Within r2SCAN, In4 Li1 Y5 [P4/mmm] is found to have an average volume per atom of 26 Å³/atom.
Within rigid-ion Morse (force field), anhydrous phase B (Mg14Si5O24) (+1% biaxial strain in the (001) plane) is found to have an average volume per atom of 10 Å³/atom. Measurements on unstrained Mg14Si5O24 (Pbam) find a volume of 9.72 Å³/atom (diffraction).
Within r2SCAN, Co2B [Fddd] (spins alternating (100) planes) is found to have an average volume per atom of 9 Å³/atom. As measured, Co2B (I4/mcm) has a volume of 8.85 Å³/atom (diffraction).
Within MS-PBEl, Nb1 S1 [P63/mmc] (started as wurtzite) is found to have an average volume per atom of 19 Å³/atom. Experiment gives Nb1 S1 (P-6m2) a volume of 15.55 Å³/atom (diffraction).